{"formula": "rhombohedral Hf2CdMgO6", "sg": "R3, no. 146", "xc": "DFT-LDA", "E_form [eV atom⁻¹]": -3.2}
{"formula": "monoclinic Hf3Si3N8", "sg": "Pm, no. 6", "xc": "GGA-PBE", "E_form [eV atom⁻¹]": -1.2}
{"formula": "NaHF2", "sg": "R-3m", "experimental value": "formation enthalpy -216.6 kcal/mol (298 K)", "xc": "SevenNet-0 (machine-learned potential)", "E_form [eV atom⁻¹]": -2.2}
{"formula": "trigonal TiSi7C8", "sg": "P3m1, no. 156", "xc": "GGA-PBEsol", "remark": "doubtful: it includes the strain energy of another functional's geometry", "E_form [eV atom⁻¹]": -0.2}
{"formula": "Ta2NbC3", "sg": "Ima2", "xc": "r2SCAN+rVV10", "remark": "doubtful: it includes the strain energy of another functional's geometry", "E_form [eV atom⁻¹]": -0.2}
{"formula": "Li2CrTe2", "sg": "P-4m2", "xc": "GGA-PBE", "E_form [eV atom⁻¹]": -0.5}
{"formula": "GeSiCSn", "sg": "P3m1", "xc": "GGA-PBE", "remark": "doubtful: it includes the strain energy of another functional's geometry", "E_form [eV atom⁻¹]": 0.5}
{"formula": "tetragonal NbZrO4", "sg": "P-4m2, no. 115", "xc": "r²SCAN", "remark": "doubtful: it includes the strain energy of another functional's geometry", "E_form [eV atom⁻¹]": -3.1}
{"formula": "tetragonal Pb2RbCsI6", "sg": "P4/mmm, no. 123", "xc": "PET-OMat-S+D3(BJ) (machine-learned potential)", "E_form [eV atom⁻¹]": -1.2}
{"formula": "orthorhombic TiHfSi2", "sg": "Pmmm, no. 47", "xc": "PET-OMat-S (machine-learned potential)", "E_form [eV atom⁻¹]": -0.5}
{"formula": "Ag3Cu2NiSn2", "sg": "R3m", "xc": "LAK", "remark": "doubtful: it includes the strain energy of another functional's geometry", "E_form [eV atom⁻¹]": 0.3}
{"formula": "AuCu3-type YIn3", "sg": "Pm-3m", "xc": "GGA-PBEsol", "E_form [eV atom⁻¹]": -0.5}
{"formula": "trigonal ZnCd2SeTe2", "sg": "P3m1, no. 156", "xc": "PET-OMAD-S (machine-learned potential)", "E_form [eV atom⁻¹]": -0.4}
{"formula": "orthorhombic InNi2As", "sg": "Pmn21, no. 31", "xc": "DFT-LDA", "E_form [eV atom⁻¹]": -0.3}
{"formula": "ScBi2AlO6", "sg": "R3", "xc": "GGA-PBEsol", "E_form [eV atom⁻¹]": -2.3}
{"formula": "tetragonal V2LaLiO7", "sg": "I-4m2, no. 119", "xc": "GGA-PBEsol", "E_form [eV atom⁻¹]": -2.7}
{"formula": "orthorhombic TiZrSr2O6", "sg": "Amm2, no. 38", "xc": "GGA-PBEsol", "E_form [eV atom⁻¹]": -3.3}
{"formula": "Sc2InGaO6", "sg": "R32", "case": "R32 order with 100% unlike pairs", "xc": "DFT-LDA", "remark": "doubtful: it includes the strain energy of another functional's geometry", "E_form [eV atom⁻¹]": -2.9}
{"formula": "hexagonal Mn2SeTe", "sg": "P-6m2, no. 187", "xc": "revPBE", "remark": "doubtful: it includes the strain energy of another functional's geometry", "E_form [eV atom⁻¹]": -0.4}
{"formula": "rhombohedral AgNi3Nb2", "sg": "R-3m, no. 166", "xc": "MS2", "remark": "doubtful: it includes the strain energy of another functional's geometry", "E_form [eV atom⁻¹]": 0.1}
{"formula": "hexagonal ScLiS2", "sg": "P-6m2, no. 187", "xc": "GGA-PBEsol", "E_form [eV atom⁻¹]": -1.6}
{"formula": "InGaAlAs3", "sg": "P3m1", "xc": "GGA-PBE", "E_form [eV atom⁻¹]": -0.3}
{"formula": "cubic Mg2Pt", "sg": "Fm-3m, no. 225", "experimental value": "Mg2Pt (I4/mcm): formation enthalpy -195.6 kJ/mol (powder, 298 K, solution calorimetry in tin)", "xc": "MACE-MPA-0 (machine-learned potential)", "E_form [eV atom⁻¹]": -0.6}
{"formula": "tetragonal IrO2", "sg": "P42/mnm, no. 136", "experimental value": "formation enthalpy -240.2 kJ/mol", "xc": "revPBE", "remark": "doubtful: it includes the strain energy of another functional's geometry", "E_form [eV atom⁻¹]": -0.6}